{"formula": "HfTiZrPd", "sg": "P4mm", "xc": "SOGGA11", "volume [Å³/atom]": 19.5}
{"formula": "Ca2N2H", "sg": "C2/c", "case": "using the Ba2N2H cell parameters", "xc": "PET-OMat-S (machine-learned potential)", "remark": "without LO-TO splitting", "highest Γ-point phonon frequency [cm^-1]": 1110}
{"formula": "B1 barium oxide", "case": "(110) biaxial strain, ε = +0.5%", "measured": "unstrained BaO (Fm-3m): highest zone-centre phonon = 146 cm⁻¹ (infrared TO mode)", "xc": "GGA-PBEsol", "remark": "without LO-TO splitting", "highest Γ-point phonon frequency [cm^-1]": 96}
{"formula": "lithium triniobate", "sg": "C2/c", "xc": "MACE-MPA-0 (machine-learned potential)", "VRH shear modulus G [GPa]": 47.96, "polycrystalline Young's modulus (Hill) [GPa]": 121.4, "Poisson's ratio (Voigt–Reuss–Hill average)": 0.266, "isotropic aggregate VP [km/s]": 5.657, "speed of sound (shear waves, polycrystal) [km/s]": 3.196, "Debye temperature ΘD from the average sound velocity [K]": 459.9}
{"formula": "VNi", "sg": "P4/mmm", "xc": "HSE", "incompressibility [GPa]": 229}
{"formula": "TaNbMo8", "sg": "Cmmm", "case": "-1% biaxial strain in the (001) plane", "xc": "r²SCAN", "remark": "without LO-TO splitting", "highest Γ-point phonon frequency [cm^-1]": 276}
{"formula": "Y2CoSn3", "sg": "Cm", "xc": "HSE", "volume [Å³/atom]": 22.9}
{"formula": "Ga5AlP6", "sg": "Pmm2", "xc": "SevenNet-l3i5 (machine-learned potential)", "volume [Å³/atom]": 20.8}